Simulation summary

Al5B2As7 [R3m]
functional: PBEsol
electron effective mass: 0.10 m_e

tetragonal lithium indium oxide [No. 123], initial space group P4/mmm
functional: AM05
calculated band gap: 0.0 eV
experiment: LiInO2 (I41/amd): optical gap = 4.0 eV (from a Tauc plot, at an unstated temperature, by diffuse reflectance, on a powder)